Computed values

formula & space group & system & functional & remark & result & lab value \\
\hline
Mg3 P2 & #164 & - & GW (G0W0 from PBEsol) & - & calculated smallest direct gap 2.540 eV & Mg3 P2 (Ia-3): band gap 1.6 eV (approximate value) \\
Hf1 O8 Si3 & #10 & - & revPBE & - & volume 9 Å³/atom & - \\
beta-brass (ZnCu) & - & - & r2SCAN & - & density of states within about 0.2 eV of the Fermi level 0.242 states/eV per atom; mean Fermi velocity 13.27 10⁵ m/s & - \\
Cl6 Cu1 Dy1 Tl2 & #225 & - & PBEsol & - & density of states within about 0.2 eV of the Fermi level 0.756 states/eV per atom; spin polarisation near the Fermi level -99.95 %; largest spin moment on one atom 4.660 μB & - \\
Ti3Nb3Al2C4 & P-3m1 & - & SevenNet-l3i5 (machine-learned potential) & - & bulk modulus 177 GPa & - \\
Hf1 O4 Zr1 & #115 & -1.5% uniaxial strain along [001] & PET-OMAD-S (machine-learned potential) & - & volume 11 Å³/atom & - \\
Al2 P1 Sb1 & #160 & - & PW91 & - & volume 25 Å³/atom & - \\
As1 Ga1 & - & -2% uniaxial strain along [001] & PBE & doubtful: the gap is so narrow that the bands may be crossed or inverted & calculated band gap 0.1 eV & unstrained As1 Ga1 (F-43m): band gap 1.43 eV (bulk) \\
S4 Se2 Sn3 & #164 & - & B3LYP & - & calculated band gap 1.9 eV & - \\
Bi1 Fe1 O6 Pb2 & #225 & at 5 GPa & PW91 & not the ground state & density of states within about 0.2 eV of the Fermi level 0.232 states/eV per atom; spin polarisation near the Fermi level -79.27 %; largest spin moment on one atom 2.316 μB & - \\
YSc2InN4 & R3m & - & PET-MAD-S 1.6 (machine-learned potential) & - & lowest optical phonon at the zone centre (negative if imaginary) 105.8 cm⁻¹ & - \\
2H-SnS2 & - & - & PBE+D3(BJ) & without LO-TO splitting & highest zone-center phonon 335 cm-1 & highest zone-centre phonon 339 cm⁻¹ (single crystal, room-temperature far-infrared reflectivity) \\